Simulation summary

Compound & Space group & Theory & Result & measured \\
\hline
NbWMo3 & C2/m & r2SCAN & occupation n_4d per Nb atom 4.2; Nb 4d-band center vs. E$_{F}$ (occupied states) -2.39 eV; occupation n_5d per W atom 4.8; W 5d-band center vs. E$_{F}$ (occupied states) -2.79 eV; occupation n_4d per Mo atom 5.2; Mo 4d-band center vs. E$_{F}$ (occupied states) -2.72 eV & - \\
monoclinic K$_{2}$AuPO$_{4}$ & P2$_{1}$/m, no. 11 & r2SCAN & P–O nearest-neighbor distance 1.52 angstrom; Au–O nearest-neighbor distance 2.03 angstrom; K–O nearest-neighbor distance 2.62 angstrom & - \\
triclinic TbWO$_{4}$Br & P$\bar{1}$, no. 2 & r2SCAN & Pugh's ratio B/G 2.08; longitudinal sound velocity 3.47 km/s; shear wave velocity 1.87 km/s; mean sound speed 2.09 km/s; Debye temp. 238 K; theoretical minimum κ$_{L}$ 0.58 W m-1 K-1 & - \\
tetragonal Sr$_{2}$MgPt$_{3}$Si$_{4}$ & P$\bar{4}$m2, no. 115 & r2SCAN & g(E$_{F}$) 0.38 per eV per atom & - \\
tetragonal ZrNbAg$_{2}$Ge$_{4}$ & P4mm, no. 99 & r2SCAN & 400–700 nm absorption cross section per volume of a sphere in water in the small-particle limit 12 μm²/μm³; 700–1350 nm absorption cross section per volume of a sphere in water in the small-particle limit 3.1 μm²/μm³ & - \\
V2CuZn & Pmma & r2SCAN & interband ε$_{2}$ at 3 eV 20; interband ε$_{2}$ at 5 eV 7.4 & - \\
monoclinic Y$_{2}$ScAlO$_{6}$ & P2$_{1}$/c, no. 14 & r2SCAN & effective mass of electrons 1.50 m₀ & - \\
Hf2V3Ru & P63/mmc & r2SCAN & interband ε$_{2}$ at 3 eV 19; interband ε$_{2}$ at 5 eV 9.0 & - \\
cubic MnIr$_{2}$Zn & Fm$\bar{3}$m, no. 225 & r2SCAN & interband ε$_{2}$ at 3 eV 20; interband ε$_{2}$ at 5 eV 7.8 & - \\
Nd3Pt4 & R-3 & r2SCAN & interband ε$_{2}$ at 0.5 eV 63; interband ε$_{2}$ at 0.75 eV 37; interband ε$_{2}$ at 1 eV 33; interband ε$_{2}$ at 1.25 eV 30; interband ε$_{2}$ at 1.5 eV 24; interband ε$_{2}$ at 2 eV 23 & - \\
triclinic C$_{11}$H$_{14}$N$_{4}$O$_{5}$ & P$\bar{1}$, no. 2 & r2SCAN + spin-orbit coupling & VB spin splitting 0.00 meV; spin-splitting coefficient α$_{VB}$ 0.00 eV Å; spin-splitting energy ΔE (CB) 0.00 meV; linear spin-splitting coefficient of the conduction band 0.00 eV Å & - \\
Mn5Ge3 & I4/mcm & r2SCAN & magnetic moment per atom 0.0 μB/atom & Mn5Ge3 (P63/mcm): net moment 1.62 μB/atom (on a bulk sample) \\